DFT results

| crystal | symmetry | system | observed | functional | remark | result |
|---|---|---|---|---|---|---|
| ThCu2H2 | P6/mmm | - | - | PBEsol | - | formation energy from the elements -0.31 eV/atom |
| ilmenite-type manganese metagermanate | - | external pressure of 5 GPa | - | r²SCAN | - | volume change -2.536 % |
| SnSi2CGe2 | Imm2 | - | - | PBE | - | a-axis lattice constant 3.840 Å; lattice constant b 11.32 Å; c-axis lattice parameter 5.426 Å; density 4.675 g/cm³; ⟨d_NN⟩ 2.136 Å; shortest Sn–neighbor distance in the first coordination shell 2.301 Å |
| orthorhombic zirconium tantalum titanium silicide (ZrTa2TiSi4) | #25 | -1.5% strain applied along the [010] axis | - | PBE | - | distance from Zr to its farthest first-shell neighbor 3.018 Å; ⟨ε_⊥⟩ 0.516 % |
| GeSi2O6 | C2 | -2.4% uniaxial strain along [001], other dimensions held | - | PBE | doubtful | direction-averaged hole mass m_h (harmonic mean) 3.304 m₀ |
| cubic bismuth titanium aluminum oxide (Bi2TiAlO6) | #225 | - | - | PBE | doubtful | electronic density of states near the Fermi level (within about 0.2 eV) 0.325 states/eV per atom |
| trigonal titanium tin sulfide (TiSnS4) | #164 | under biaxial strain of +1.6% in the (0001) plane | - | LDA | - | E(ε) − E(0) 5.402 meV per atom; half-trace of the in-plane stress tensor (compression negative) 2.710 GPa |
| rhombohedral CdB2HfO6 | #148 | external pressure of 4.5 GPa | - | PBEsol | - | V/N 10.5 Å3/atom |
| rock-salt InN | Fm-3m | - | InN (P63mc): Debye temperature = 674 K (300 K) | CHGNet 0.3.0 (machine-learned potential) | - | polycrystalline shear modulus in the Voigt-Reuss-Hill approximation 34.47 GPa; Hill Young's modulus E_H 92.67 GPa; VRH Poisson's ratio 0.344; aggregate compressional wave velocity V_P 4.231 km s⁻¹; transverse wave speed c_T in a polycrystalline solid 2.062 km s⁻¹; Θ_D (elastic) 291.9 K |
| rhombohedral LiPO3 (lithium metaphosphate) | #167 | - | LiPO3 (P21/c): volume = 11.91 Å³/atom (diffraction) | LDA | - | V/N 9.7 Å3/atom |
| orthorhombic niobium tungsten oxide (NbWO5) | #38 | under biaxial strain of -1.2% in the (001) plane | - | PBE | - | electronic density of states near the Fermi level (within about 0.2 eV) 0.439 states/eV per atom; E(ε) − E(0) 5.605 meV per atom; half-trace of the in-plane stress tensor (compression negative) -5.779 GPa |
| hexagonal TaWSe2Te2 | #187 | - | - | rev-vdW-DF2 | - | formation energy from the elements -0.43 eV/atom |
| orthorhombic Ge2CSe6 | #21 | - | - | r²SCAN+D3(BJ)-ATM | - | V/N 29.5 Å3/atom |
| tetragonal intermetallic Fe6PtPd | #123 | - | - | EAM (force field) | - | bulk modulus K 148 GPa |
| B3 magnesium oxide | - | with the lattice vectors of ZnO | unstrained MgO (rock salt, Fm-3m): band gap = 7.7 eV | LDA | - | theoretical energy band gap 3.79 eV |
| triclinic potassium tin selenide (K2SnSe3) | #2 | - | - | mBJ | - | theoretical minimum direct band gap 2.646 eV |